DFT results

Calculations on V2TaTiC4 [P2/c, #13] (-1.5% biaxial strain in the (100) plane) with PBE yield a volume per atom of 10 Å³/atom.

With PET-OMat-S (machine-learned potential), we obtain for ScGaN2 [P4/mmm] a volume per atom of 11 Å³/atom.

Calculations on NdYCr6 [R3m, #160] with PBE yield a volume per atom of 16 Å³/atom.

With PBE, we obtain for Pd3Hg [Pm-3m, #221] a volume per atom of 17 Å³/atom.

Calculations on Sr2HfTiO6 [P4/mmm, #123] with PBE yield a volume per atom of 13 Å³/atom.

With PET-OMat-S (machine-learned potential), we obtain for TiOsP [P-62m, #189] a volume per atom of 14 Å³/atom.

Calculations on ordered Mg0.5Zn0.5O [R3m, #160] (+1% biaxial strain in the (0001) plane) with PET-OMat-S+D3(BJ) (machine-learned potential) yield a volume per atom of 12 Å³/atom.

Calculations on LuGaPAs [Pmm2, #25] (+0.8% biaxial strain in the (010) plane) with PET-OMat-S (machine-learned potential) yield a volume per atom of 27 Å³/atom.

With PET-OMAD-S (machine-learned potential), we obtain for ordered Ge0.25Si0.75 [P-3m1, #164] a volume per atom of 21 Å³/atom.

With PET-OMat-S (machine-learned potential), we obtain for CoNiZnSn [P4mm, #99] (+2.4% biaxial strain in the (001) plane) a volume per atom of 14 Å³/atom.

Calculations on Ge2ZrSiO6 [Pmm2, #25] with PBEsol yield a volume per atom of 12 Å³/atom.

With PBE, we obtain for Zr3TiO6Te2 [Pm] (+0.8% biaxial strain in the (010) plane) a volume per atom of 17 Å³/atom.

Experimentally, unstrained Fe3O4 (Fd-3m) has a volume of 10.57 Å³/atom (diffraction). With PBEsol, we obtain for magnetite (Fe3O4) [Fd-3m, #227] (+1% uniaxial strain along [001]) a volume per atom of 10 Å³/atom.

With PBEsol, we obtain for Li2AgHF2 [P-3m1, #164] (-0.75% biaxial strain in the (0001) plane) a volume per atom of 10 Å³/atom.

Experiment gives ZnO (P63mc) a volume of 11.90 Å³/atom (293 K, diffraction). Calculations on ZnO with r2SCAN yield a volume per atom of 12 Å³/atom.

Measurements on RbF (Fm-3m) find a volume of 22.43 Å³/atom (diffraction). With RPBE, we obtain for RbF [F-43m, #216] a volume per atom of 33 Å³/atom.

With LDA, we obtain for In2AlAsSb2 [Imm2, #44] (at 1.5 GPa) a volume per atom of 28 Å³/atom.

Experimentally, Ga2S3 (Cc) has a volume of 21.34 Å³/atom (294 K, diffraction). Calculations on monoclinic Ga2S3 [Cc] with PBE yield a volume per atom of 23 Å³/atom.

Calculations on Hf4CNS2 [P-3m1] with MACE-MPA-0 (machine-learned potential) yield a volume per atom of 15 Å³/atom.

Experimentally, YCo4B (P6/mmm) has a volume of 12.54 Å³/atom (diffraction). With MACE-MPA-0 (machine-learned potential), we obtain for YCo4B [P6/mmm] a volume per atom of 12 Å³/atom.

Experimentally, ZrH2 (I4/mmm) has a volume of 9.13 Å³/atom (diffraction). With LDA, we obtain for fluorite-type ZrH2 a volume per atom of 9 Å³/atom.

With PET-OMat-S (machine-learned potential), we obtain for ZrMoN2 [P-3m1, #164] (-1.5% biaxial strain in the (11-20) plane) a volume per atom of 11 Å³/atom.

With PBEsol, we obtain for ZrVC2 [P4/mmm] (+1.5% biaxial strain in the (001) plane) a volume per atom of 11 Å³/atom.

Calculations on Pb3HfZrTiO9 [P3m1, #156] (+1% biaxial strain in the (0001) plane) with PET-MAD-S 1.6 (machine-learned potential) yield a volume per atom of 14 Å³/atom.